Simulation summary

1. barium vanadium sulfide in F222: r²SCAN largest atomic moment 1.60 μB, magnetisation 0.00 T, lead of parallel spins over the best other order -8 meV per magnetic atom
2. PuNi3-type YNi3: r²SCAN largest atomic moment 0.38 μB, magnetisation 0.14 T, size of the spin polarisation at Fermi level 36 %, lead of parallel spins over the best other order 4 meV per magnetic atom [lab value: ordered moment 0.057 μB (for Ni, neutron diffraction), saturation moment per atom 0.04 μB]
3. K2Eu2OTe2 in I4/mmm: r²SCAN+rVV10 (remark: the magnetic order is undecided) largest atomic moment 6.69 μB, magnetisation 0.76 T, size of the spin polarisation at Fermi level 100 %, lead of parallel spins over the best other order 0.0 meV per magnetic atom
4. FeIrCl6 in Fdd2: r²SCAN+U+rVV10 largest atomic moment 4.03 μB, magnetisation 0.00 T, lead of parallel spins over the best other order -1.5 meV per magnetic atom